Benchmark for FeC6N2H4Br2 (Pmc21)

Volume: calculated: r2SCAN+rVV10 14.26 Å³/atom | experiment: 14.87 Å³/atom (298 K, diffraction)